{"formula": "hawleyite (CdS)", "xc": "MS2", "volume [Å³ per atom]": 25.4, "experiment": "volume 24.81 Å³/atom (diffraction)"}
{"formula": "GaScN₂", "sg": "#164", "xc": "PET-OMAD-S (machine-learned potential)", "volume [Å³ per atom]": 10.3}
{"formula": "SiSn", "sg": "Pmma", "case": "-0.8% biaxial strain in the (001) plane", "xc": "GFN1-xTB (tight binding)", "volume [Å³ per atom]": 26.7}
{"formula": "NbTi₅C₂N₂", "sg": "#5", "xc": "r2SCAN", "volume [Å³ per atom]": 11.8}
{"formula": "NiBr₂", "sg": "#166", "xc": "rev-vdW-DF2", "volume [Å³ per atom]": 23.2, "experiment": "volume 24.21 Å³/atom (diffraction)"}
{"formula": "Ge₉Si", "sg": "#160", "case": "+1.5% (101̄0) biaxial strain", "xc": "GFN1-xTB (tight binding)", "volume [Å³ per atom]": 24.6}
{"formula": "CuInSn₂P₄", "sg": "#82", "case": "+1.2% [001] uniaxial strain", "xc": "PET-MAD-S 1.6 (machine-learned potential)", "volume [Å³ per atom]": 23.5}
{"formula": "LaScIn₂O₆", "sg": "#155", "xc": "MACE-MPA-0 (machine-learned potential)", "volume [Å³ per atom]": 13.8}
{"formula": "TiMoRu3Co3", "sg": "P4mm", "case": "at 4 GPa", "xc": "PBEsol", "volume [Å³ per atom]": 12.3}
{"formula": "HfCoIr₂Si₄", "sg": "#6", "case": "-1.5% (001) biaxial strain", "xc": "PBEsol", "volume [Å³ per atom]": 14.0}
{"formula": "SnPbSeTe", "sg": "#160", "case": "-3.6% [0001] uniaxial strain", "xc": "rev-vdW-DF2", "volume [Å³ per atom]": 30.4}
{"formula": "K2NaCl3", "sg": "P-3m1", "case": "-1.2% biaxial strain in the (0001) plane", "xc": "SevenNet-l3i5 (machine-learned potential)", "volume [Å³ per atom]": 28.7}
{"formula": "Li₂CoCl₄", "sg": "#65", "case": "+0.5% [010] uniaxial strain", "xc": "PBEsol", "volume [Å³ per atom]": 18.4}
{"formula": "InLi₂F₃", "sg": "#71", "case": "at 4.5 GPa", "xc": "r2SCAN+D3(BJ)", "volume [Å³ per atom]": 11.2}
{"formula": "Hg₄SeTe₃", "sg": "#115", "xc": "PBE", "volume [Å³ per atom]": 35.8}
{"formula": "stannite-type Cu₂ZnSnSe₄", "case": "-1.5% (100) biaxial strain", "xc": "PBEsol", "volume [Å³ per atom]": 22.5, "experiment": "unstrained Cu2ZnSnSe4 (I-42m): volume 22.93 Å³/atom (diffraction)"}